Computed values

RbKSe (Pnma) | HSE06, on r2SCAN+rVV10's cells | HSE06 gap's slope with pressure: 203.2 meV per GPa
LaNi2Sn2 (I4/mmm) | r²SCAN | density: 8.08 g/cm³ | energy above competing phases: 110 meV/atom | cohesive energy: 4.42 eV/atom | states at Fermi level: 0.59 per eV per atom
CdCO3 (cadmium carbonate) (R32) | HSE06 | calculated band gap: 4.60 eV
TiPO3F3 (P-1) | r2SCAN+rVV10 | net moment: 0.00 μB/atom
Cs5HoTe4 (I41/amd) | GGA-PBE | density: 3.63 g/cm³ | energy above competing phases: 184 meV/atom
CuGeO3 (copper germanate) (P2/m) | r²SCAN | net moment: 0.00 μB/atom
Rb2NiMnCl6 (P4/mmm) | r2SCAN+U+rVV10 | volume: 23.9 Å³/atom
Cr2VO3Cl3 (Pmmn) | GGA-PBE | energy of formation: -1.67 eV/atom
Na6Si2O7 (sodium pyrosilicate) (P1) | r²SCAN | volume: 12.8 Å³/atom
Ra2ThP2 (R-3m) | r2SCAN+rVV10 | energy of formation: -1.18 eV/atom
LiEuAs (P-6m2) | r²SCAN | density: 5.75 g/cm³ | energy above competing phases: 87 meV/atom | cohesive energy: 3.33 eV/atom | states at Fermi level: 0.50 per eV per atom
Cs3VO4 (Pmn21) | GGA-PBE | density: 3.99 g/cm³ | cohesive energy: 4.63 eV/atom
CaMg2Bi2 (P-3m1) | r2SCANh | volume: 30.0 Å³/atom; vs expt.: volume = 29.57 Å³/atom (173 K, diffraction)
Ti3CoB2 (Amm2), H interstitial | GGA-PBE | binding energy of one added H atom: 0.57 eV | volume that one added H atom takes up: 2.2 Å³ | change of the cell's net moment with one H atom added: 0.21 μB
CuMnVO4 (Cmcm) | r2SCAN+U | energy of formation: -1.93 eV/atom
LiZr2OsCu2 (P-3m1) | r²SCAN | density: 8.74 g/cm³ | energy above competing phases: 128 meV/atom | cohesive energy: 4.98 eV/atom | states at Fermi level: 0.63 per eV per atom
Lu2BiO2 (I4/mmm) | r²SCAN | volume: 19.0 Å³/atom
NiCo(TeO3)2 (P3) | r2SCAN+U | density: 5.40 g/cm³
MnO(OH) (manganese(III) oxyhydroxide) (Pmn21) | r2SCAN+rVV10 | calculated band gap: 1.06 eV
OsSbP (P21/c) | r²SCAN | energy of formation: -0.26 eV/atom
tetra-auricupride (CuAu) | r²SCAN | energy of formation: -0.06 eV/atom; vs expt.: formation enthalpy = -18 kJ/mol, or -0.0932 eV per atom (at 320 K, by liquid tin solution calorimetry)
Na2MoTcO6 (P21/c) | r2SCAN+rVV10 | energy of formation: -2.06 eV/atom
CrSiP2 (C2) | r²SCAN | density: 3.07 g/cm³ | cohesive energy: 3.95 eV/atom
rhombohedral BiAlO3 | rev-vdW-DF2 | energy of formation: -2.26 eV/atom
Y2BiO4Cl (P4mm) | HSE06+D3 | energy of formation: -2.86 eV/atom
Li2ZnTiO4 (C2221) | r²SCAN | net moment: 0.00 μB/atom
NaFeTi3O8 (Cm) | r2SCAN+U | net moment: 0.00 μB/atom
(N2)(S8)2(NS4Cl)(AsCl3) (P1) | r2SCAN+D4 | net moment: 0.00 μB/atom
CrMoBr6 (P42/m) | r2SCAN+rVV10 | volume: 29.0 Å³/atom
K3Nb(O2)4 (potassium tetraperoxoniobate) (I-42m) | r2SCAN+rVV10 | shear modulus: 21 GPa | Young's modulus: 54 GPa
NaGdSiS4 (P212121) | r²SCAN (remark: the magnetic order is undecided) | largest atomic moment: 6.98 μB | magnetisation: 0.00 T | lead of parallel spins over the best other order: 0.0 meV per magnetic atom
Ca2Hf3Ta2O13 (P1) | r²SCAN | energy of formation: -3.49 eV/atom